## hexagonal WMoO$_{4}$ (P$\bar{6}$m2, hexagonal), +0.5% axial strain in the [1$\bar{1}$00] direction
PET-MAD-S 1.6+D3(BJ) (machine-learned potential) results
remark: without LO-TO splitting
highest zone-center phonon frequency: 779 cm-1

## tetrataenite (NiFe), at a pressure of 1.5 GPa
EAM (force field) results
remark: without LO-TO splitting
highest zone-center phonon frequency: 520 cm-1

## CdAl (Fd-3m)
DFT-LDA results
remark: without LO-TO splitting
highest zone-center phonon frequency: 177 cm-1

## RhNiAl2 (P4/mmm), -1.2% biaxial strain in the (001) plane
PET-OMat-S (machine-learned potential) results
remark: without LO-TO splitting
highest zone-center phonon frequency: 379 cm-1

## cubic perovskite calcium zirconate
PET-OMAD-S (machine-learned potential) results
remark: without LO-TO splitting
highest zone-center phonon frequency: 598 cm-1

## rhombohedral Hf$_{4}$Zr$_{3}$N$_{7}$ (R$\bar{3}$m, rhombohedral)
MACE-MPA-0 (machine-learned potential) results
remark: without LO-TO splitting
highest zone-center phonon frequency: 470 cm-1

## tetragonal Th$_{3}$Al$_{2}$ (P4/mbm, tetragonal)
GGA-PBEsol results
remark: without LO-TO splitting
highest zone-center phonon frequency: 321 cm-1

## tetragonal NbP (niobium phosphide) (I4$_{1}$md, tetragonal), under biaxial strain of +0.5% in the (001) plane
MACE-MPA-0 (machine-learned potential) results
remark: without LO-TO splitting
highest zone-center phonon frequency: 277 cm-1
measured: unstrained NbP (non-centrosymmetric body-centred tetragonal (NbAs type), I41md): highest zone-centre phonon 389.2 cm⁻¹ (single crystal, 300 K, polarized micro-Raman)

## tetragonal SnSiO$_{4}$ (I4$_{1}$md, tetragonal)
rigid-ion Morse (force field) results
remark: without LO-TO splitting
highest zone-center phonon frequency: 994 cm-1

## monoclinic BeGa$_{2}$O$_{4}$ (P2$_{1}$/m, monoclinic), (001) plane strained biaxially by +3.6%, remaining dimensions unchanged
GGA-PBE results
remark: without LO-TO splitting
highest zone-center phonon frequency: 756 cm-1

## gamma-TiAl (P4/mmm)
WC results
remark: without LO-TO splitting
highest zone-center phonon frequency: 313 cm-1

## hexagonal LiBaP (P$\bar{6}$m2, hexagonal)
GGA-PBEsol results
remark: without LO-TO splitting
highest zone-center phonon frequency: 381 cm-1

## trigonal Ga$_{8}$Te$_{2}$Se$_{3}$S$_{3}$ (P3m1, trigonal)
MACE-MPA-0+D3(BJ) (machine-learned potential) results
remark: without LO-TO splitting
highest zone-center phonon frequency: 310 cm-1

## tetragonal RuRhAl$_{2}$ (P4/mmm, tetragonal), +1% axial strain in the [110] direction
GGA-PBE results
remark: without LO-TO splitting
highest zone-center phonon frequency: 370 cm-1

## Li2CrTe2 (P-4m2)
PET-OMat-S (machine-learned potential) results
remark: without LO-TO splitting
highest zone-center phonon frequency: 334 cm-1

## cubic barium stannate (Pm$\bar{3}$m, cubic), under biaxial strain of -1.2% in the (110) plane
GGA-PBE results
remark: without LO-TO splitting
highest zone-center phonon frequency: 615 cm-1
measured: BaSnO3 (cubic perovskite, Pm-3m): highest zone-centre phonon 723 cm⁻¹ (single crystal, LO3 mode, flux-grown, far-IR spectroscopy)

## AuZnGa (F-43m)
r²SCAN results
remark: without LO-TO splitting
highest zone-center phonon frequency: 155 cm-1

## wurtzite GaN (P63mc)
r²SCAN results
remark: without LO-TO splitting
highest zone-center phonon frequency: 697 cm-1
measured: highest zone-centre phonon 692 cm⁻¹ (300 K, inelastic x-ray scattering)

## ZnAl2S2Se2 (Cmm2)
DFT-LDA results
remark: without LO-TO splitting
highest zone-center phonon frequency: 444 cm-1

## trigonal GaAlPSb (P3m1, trigonal)
GGA-PBE results
remark: without LO-TO splitting
highest zone-center phonon frequency: 365 cm-1

## monoclinic Fe$_{3}$CoB$_{4}$ (Pm, monoclinic)
PET-OMat-S (machine-learned potential) results
remark: without LO-TO splitting
highest zone-center phonon frequency: 745 cm-1

## W3ReSe8 (P-6m2, no. 187)
PBE+D3(BJ) results
remark: without LO-TO splitting
highest zone-center phonon frequency: 305 cm-1

## trigonal SnSiGe$_{2}$ (P3m1, trigonal), under biaxial strain of +3% in the (0001) plane
PET-OMAD-S (machine-learned potential) results
remark: without LO-TO splitting
highest zone-center phonon frequency: 327 cm-1

## Cr3TaCN3 (P3m1), -0.8% uniaxial strain along [0001]
GGA-PBEsol results
remark: without LO-TO splitting
highest zone-center phonon frequency: 758 cm-1